First-principles data

r2SCAN+D3(BJ) predicts that HfSSe (P3m1) has a hole effective mass mh* harmonically averaged over directions of 0.324 mₑ, a Hill-averaged shear modulus GH of 25.91 GPa, an E_Hill of 63.08 GPa, an elastic stiffness c11 of 140.8 GPa and an elastic stiffness c12 of 27.49 GPa.
LDA predicts that HfCoPtSi2 (Cmme) has a magnetization M of 0.06 μB/atom.
WC gives cupric oxide (P42/mmc) (under +3% shear between [110] and [001]) a DOS within ~0.2 eV of EF of 0.558 states/eV per atom, a mean Fermi speed of 2.967 10⁵ m/s, a ΔE vs. the undeformed cell of 0.258 meV per atom and a shearing stress of 0.276 GPa.
PBE gives Nb3Sn (Pm-3m) (-1% biaxial strain in the (111) plane) an atomic volume of 18.6 Å³ per atom. In experiments on unstrained Nb3Sn (Pm-3n), the volume is 18.49 Å³/atom (diffraction).
PBEsol predicts that CuPt-ordered Ga2PAs (R3m) has a ρ of 4.772 g/cm³, a nearest-neighbor distance averaged over all atoms of 2.379 angstrom, a unit cell dimension a of 3.922 angstrom, a lattice parameter c of 19.23 angstrom and a mean bond length between the Ga site and its 4 nearest neighbours of 2.403 angstrom.
PBEsol gives NbHf3O8 (C222) (+1.6% [100] uniaxial strain) a unit cell dimension a of 5.718 angstrom, a cell length b of 10.25 angstrom, a lattice parameter c of 5.564 angstrom, a ρ of 7.704 g/cm³, a nearest-neighbor distance averaged over all atoms of 2.041 angstrom and a minimum first-shell coordination distance d_min of Hf of 2.048 angstrom.
PET-MAD-S 1.6 (machine-learned potential) gives Pb3STe2 (I4/mmm) (remark: without LO-TO splitting) a maximum zone-center phonon frequency (no LO-TO splitting) of 165 1/cm.
PBE gives PbGe2 (P-6m2) (lattice parameters set to SnGe2 values) a nearest-neighbor distance averaged over all atoms of 2.545 angstrom and a mean bond length between the Pb site and its 4 nearest neighbours of 2.705 angstrom.
SevenNet-l3i5 (machine-learned potential) predicts that La2MnFeSi2 (P-4m2) has a formation energy per atom of -0.56 eV/atom.
PW91 predicts that D019 V3Sn (P63/mmc) has a DOS within ~0.2 eV of EF of 1.318 states/eV per atom.
PBEsol+D3 gives KO3Br (R3m) (-1% biaxial strain in the (0001) plane) (remark: doubtful: it relaxed to a cell whose proportions differ from the given one's by over 8%) an atomic volume of 15.6 Å³ per atom. Experiment gives unstrained KO3Br (R3m) a volume of 16.95 Å³/atom (diffraction).
PBE+D3(BJ) gives tantalum disulfide (C2/m) a mean bond length between the S site and its 3 nearest neighbours of 2.466 angstrom.
r2SCAN predicts that Ta6CN2 (C2/m) (+1.2% biaxial strain parallel to (001)) has a unit cell dimension a of 11.29 angstrom, a cell length b of 3.137 angstrom, a lattice parameter c of 7.165 angstrom, a ρ of 15.17 g/cm³, a nearest-neighbor distance averaged over all atoms of 2.182 angstrom and a minimum first-shell coordination distance d_min of Ta of 2.180 angstrom.
PET-OMat-S (machine-learned potential) predicts that CoNi3AgCd3 (P4mm) has a softest optical mode frequency at q = 0 (negative if unstable) of 62.13 1/cm.
PBEsol gives YRh3C (Pm-3m) (remark: without LO-TO splitting) a maximum zone-center phonon frequency (no LO-TO splitting) of 382 1/cm.
EAM (force field) predicts that TaWNi6 (P-6m2) (-1.6% biaxial strain in the (0001) plane) has a ΔE vs. the undeformed cell of 9.284 meV per atom and an average in-plane stress (tensile positive) of -8.230 GPa.
HSE06@PBE predicts that ordered Cd0.5Zn0.5Te (R3m) has a theoretical band gap Eg of 1.36 eV.
PBEsol predicts that Pr2ZnO4 (I4/mmm) has a magnetization M of 0.57 μB/atom.
GW (G0W0 from PBE) gives ordered Al0.5Ga1.5O3 (Cm) (+2% biaxial strain parallel to (010)) a theoretical band gap Eg of 4.44 eV. Experiment gives Al0.5Ga1.5O3 (alloy, monoclinic beta, C2/m) a band gap of 5.15 eV (film, XPS energy loss onset).
PBE gives PbCaZrRuO6 (F-43m) a magnetization M of 0.20 μB/atom.
MS2 gives VSnS3Se (P3m1) (-3.6% [1-100] uniaxial strain) a DOS within ~0.2 eV of EF of 0.222 states/eV per atom, a spin polarization around the Fermi energy of 55.32 % and a largest single-site spin moment (m_max) of 1.291 Bohr magnetons.
PBE predicts that ordered Mo0.375W0.625N (C2/m) (-2.4% [001] uniaxial strain) has a theoretical band gap Eg of 0.00 eV.
WC predicts that KInSe2 (P-4m2) (remark: without LO-TO splitting) has a maximum zone-center phonon frequency (no LO-TO splitting) of 218 1/cm.
PBE gives HfSi2CGe2 (Cm) (remark: doubtful) a DOS within ~0.2 eV of EF of 0.353 states/eV per atom.
PBEsol gives AgCuAl2 (R3m) a DOS within ~0.2 eV of EF of 0.299 states/eV per atom.
vdW-DF-cx gives ScBiFe2O6 (R3) (ferromagnetic (0001) planes stacked antiferromagnetically) a magnetization M of 0.00 μB/atom.
PBE+U gives Ba2MnZn2F10 (C2/m) an atomic volume of 14.7 Å³ per atom.
PBEsol predicts that ordered Al1.5Ga0.5O3 (R3) (-1% biaxial strain parallel to (0001)) has a ΔE vs. the undeformed cell of 3.240 meV per atom and an average in-plane stress (tensile positive) of -5.577 GPa.
LDA gives aluminum thiophosphate (P-42c) an atomic volume of 22.3 Å³ per atom. When AlPS4 (P222) is measured, the volume is 23.99 Å³/atom (diffraction).
PBEsol predicts that WTiCSi (R3m) has an atomic volume of 12.8 Å³ per atom.
PET-OMat-S (machine-learned potential) gives C40 tantalum disilicide (P6422) a Hill-averaged shear modulus GH of 128.6 GPa, an E_Hill of 311.7 GPa, an elastic stiffness c11 of 337.2 GPa, an elastic stiffness c12 of 69.24 GPa, an elastic stiffness c13 of 102.8 GPa and an elastic stiffness c33 of 411.2 GPa. As measured, TaSi2 (P6422) has a shear modulus of 151 GPa (295 K, resonant ultrasound spectroscopy), a Young's modulus of 337 GPa (293 K), a C11 of 375.3 GPa (resonant ultrasound spectroscopy), a C12 of 78.4 GPa (resonant ultrasound spectroscopy), a C13 of 90.1 GPa (resonant ultrasound spectroscopy) and a C33 of 476.7 GPa (resonant ultrasound spectroscopy).
r2SCAN predicts that Ta5V2C6Si (R3m) (+2% biaxial strain in the (0001) plane) has an atomic volume of 11.7 Å³ per atom.